SnPtBaGe2 [I4mm, #107] was studied in PBEsol, where its elastic constant C33 equals 128.3 GPa, its elastic constant C44 equals 39.21 GPa, its polycrystalline Poisson's ratio ν (Hill average) equals 0.300, its longitudinal acoustic velocity (polycrystalline average) equals 3.918 km/s, its transverse acoustic velocity vT in polycrystalline form equals 2.093 km/s and its θD from elastic constants equals 245.2 K.

Rb2K2ZnCdPbSn [Cm] (1 + 1 superlattice) was studied in r²SCAN, where its mh* (harmonic average over directions) equals 0.824 m₀.

Within HSE06, SnZnTi6 [P4/mmm, #123] (superlattice with a 1 + 1 repeat) is found to have a density of states N(E) averaged over approximately EF ± 0.4 eV of 0.836 states/eV per atom.

Within HSE06, RhLaBC [P4/nmm, #129] is found to have a theoretical electronic band gap of 0.00 eV.

Within LDA, AlCo2Si2 [P-3m1, #164] is found to have a density of states N(E) averaged over approximately EF ± 0.4 eV of 0.329 states/eV per atom.

Within HSE06+D3, copper(I) dicyanamide [Cmcm, #63] (remark: doubtful: two programs disagree under rev-vdW-DF2) is found to have an a-axis length of 3.610 Å. In experiments on it, a = 3.563, b = 6.111, c = 15.259 Å (293 K, powder X-ray diffraction, on the paper's own axes).

SrMg2SnGe [P4/mmm] (2 + 2 superlattice) was studied in PBEsol, where its mean atomic volume equals 25.2 Å3/atom.

Within vdW-DF-cx, PtYGe2 [Cmcm, #63] is found to have a density of states N(E) averaged over approximately EF ± 0.4 eV of 0.340 states/eV per atom.

Within r²SCAN+D3(BJ), Mo3WTe2S2Se4 [Pm] (2 + 2 superlattice) is found to have a mean atomic volume of 21.2 Å3/atom.

Within PBEsol, CdCoNd2Mg [P4/mmm, #123] is found to have an E_form of -0.14 eV/atom.

Co2Nb2SiGe [Pmc21, #26] (superlattice with a 4 + 4 repeat) was studied in BEEF-vdW (remark: doubtful: it includes the strain energy of another functional's geometry), where its E_form equals -0.57 eV/atom.

beta-Ti3Au [Pm-3n] was studied in RPA@r²SCAN, where its E_form equals -0.32 eV/atom.

Within mBEEF, CuRhTa [I4mm, #107] is found to have a density of states N(E) averaged over approximately EF ± 0.4 eV of 0.661 states/eV per atom.

WTaS4 [R3m, #160] (superlattice with a 1 + 1 repeat) was studied in r²SCAN+D3(BJ), where its density of states N(E) averaged over approximately EF ± 0.4 eV equals 0.329 states/eV per atom.

BiInTeSe [R3m, #160] (superlattice with a 1 + 1 repeat) was studied in r²SCAN, where its crystallographic density Dx equals 7.062 g/cm^3, its mean NN distance equals 3.065 Å, its a-axis length equals 4.412 Å, its c-axis length equals 22.20 Å, its average distance between Te and its 6 nearest neighbours equals 3.247 Å and its average distance between Se and its 6 nearest neighbours equals 3.058 Å.

D019 trititanium aluminide was studied in r²SCAN, where its a-axis length equals 5.749 Å, its c-axis length equals 4.630 Å, its crystallographic density Dx equals 4.275 g/cm^3, its mean NN distance equals 2.818 Å and its average distance between Al and its 12 nearest neighbours equals 2.851 Å. In experiments on Ti3Al (P63/mmc), a = 5.765, c = 4.625 Å (α2, D0_19, at 25 at.% Al) and the density is 4.2 g/cm³.

Within PBEsol, GaAlZnLaGe [P4mm, #99] (superlattice with a 1 + 1 repeat) is found to have a density of states N(E) averaged over approximately EF ± 0.4 eV of 0.446 states/eV per atom.

Within r²SCAN+D3(BJ), a sheet of LaFI2 (two layers, parallel, I over La) is found to have a CBM depth below vacuum of 3.70 eV.

Hg2CuBSe2S2 [C2, #5] (superlattice with a 1 + 1 repeat) was studied in SOGGA11-X, where its R at 589 nm equals 23.09 %, its 589 nm refractive index equals 2.850, its extinction coefficient k at 589 nm equals 0.000, its 193 nm refractive index equals 2.612 and its extinction coefficient k at 193 nm equals 1.181.

Pd4Ag2AlGa [Pmmm] (1 + 1 superlattice) was studied in r²SCAN+D3(BJ)-ATM, where its mean atomic volume equals 15.0 Å3/atom.

Within r²SCAN+SOC, zeta-Nb4C3 (remark: doubtful: it includes the strain energy of another functional's geometry) is found to have an E_form of -0.70 eV/atom.

Within HSE06, Pd2AlGa [P4/mmm] (1 + 1 superlattice) is found to have a mean atomic volume of 14.4 Å3/atom.

A 2D form of Sb2SSe2 (bilayer, 0° twist, Se atop S) was studied in r²SCAN+D4, where its theoretical smallest direct gap equals 0.542 eV.

Within r²SCAN, InTiCu6 [Pmm2, #25] (superlattice with a 1 + 1 repeat) is found to have a crystallographic density Dx of 8.550 g/cm^3, a mean NN distance of 2.547 Å, an a-axis length of 4.347 Å, a unit-cell edge length b of 5.246 Å, a c-axis length of 4.633 Å and an average distance between Ti and its 12 nearest neighbours of 2.650 Å.

Within r²SCAN, β-molybdenum digermanide is found to have an E_form of -0.10 eV/atom.

InFeCrY2 [Pmma, #51] (superlattice with a 2 + 2 repeat) was studied in PET-OMat-S (machine-learned potential), where its GH equals 26.97 GPa, its polycrystalline Young's modulus (Hill) equals 70.93 GPa, its polycrystalline Poisson's ratio ν (Hill average) equals 0.315, its longitudinal acoustic velocity (polycrystalline average) equals 4.029 km/s, its transverse acoustic velocity vT in polycrystalline form equals 2.094 km/s and its θD from elastic constants equals 250.4 K.

Within SCAN+rVV10, AuCuTi [P6/mmm, #191] (superlattice with a 2 + 2 repeat) is found to have a mean atomic volume of 14.8 Å3/atom.

ZnSiSbAs [Pc, #7] (superlattice with a 2 + 2 repeat) was studied in PBEsol, where its mean atomic volume equals 24.1 Å3/atom.

Within r²SCAN, Ru2Pt3 [R-3m] is found to have a mean atomic volume of 14.6 Å3/atom.

CdNd [Pm-3m, #221] was studied in r²SCAN (remark: doubtful: the cells may be in different spin or electronic states, so their differences needn't come from the stated change), where its total magnetic moment per atom equals 1.93 Bohr magnetons per atom.

marcasite-type ruthenium dinitride was studied in HSE06, where its theoretical electronic band gap equals 0.00 eV.

Within Stillinger-Weber (force field), hexagonal cadmium sulfide is found to have an elastic constant C44 of 39.02 GPa, a polycrystalline Poisson's ratio ν (Hill average) of 0.222, a longitudinal acoustic velocity (polycrystalline average) of 4.915 km/s, a transverse acoustic velocity vT in polycrystalline form of 2.939 km/s and a θD from elastic constants of 331.9 K. When it is measured, the C44 is 15.04 GPa (wurtzite), the Poisson's ratio is 0.364 (isotropic average of measured elastic constants), the longitudinal speed of sound is 4.5 km/s (300 K), the transverse speed of sound is 1.84 km/s (wurtzite) and the Debye temperature is 215 K (hexagonal).